Computed values

DFT (PBEsol) run on Al3PAs2 in No. 36, uniaxial ε_[010] = +3%, ε⊥ = 0 finished: computed smallest direct gap = 1.600 eV
HSE06@PBE run on GaAlO3 in No. 148 finished: computed smallest direct gap = 5.561 eV [measured: GaAlO3 (alloy, R-3c): band gap = 6.45 eV (film, XPS energy-loss onset)]
HSE06 hybrid DFT run on Hg2Zn5S6Te in No. 160 finished: computed smallest direct gap = 0.351 eV
HSE06@PBE run on Mg2Cd2SeTe3 in No. 8, +0.8% [001] uniaxial strain finished: computed smallest direct gap = 1.942 eV